Calculated properties

Ta$_4$WTiC$_6$ [No. 12]; GGA-PBE; volume per atom: 10.9 Å^3/atom
Sc$_2$AlN$_3$ [No. 139]; r2SCAN meta-GGA; volume per atom: 10.5 Å^3/atom
In$_4$Se$_3$S [No. 221]; DFT-LDA; volume per atom: 23.4 Å^3/atom
gamma-iron; GGA-PBE; volume per atom: 10.5 Å^3/atom; vs experiment: volume = 11.89 Å³/atom (diffraction)
Ga$_6$P$_3$Sb$_2$As [No. 5]; PET-OMAD-S (machine-learned potential); volume per atom: 23.1 Å^3/atom
K$_2$Na$_3$Cl$_5$ [No. 139]; PET-OMAD-S (machine-learned potential); volume per atom: 25.7 Å^3/atom
3R-molybdenum disulfide [No. 160]; SevenNet-l3i5+D3(BJ) (machine-learned potential); volume per atom: 17.3 Å^3/atom; vs experiment: volume = 17.68 Å³/atom (diffraction)
TaNiAl$_2$ [No. 119]; EAM (force field) (remark: doubtful: it relaxed to a cell whose proportions differ from the given one's by over 8%); volume per atom: 15.2 Å^3/atom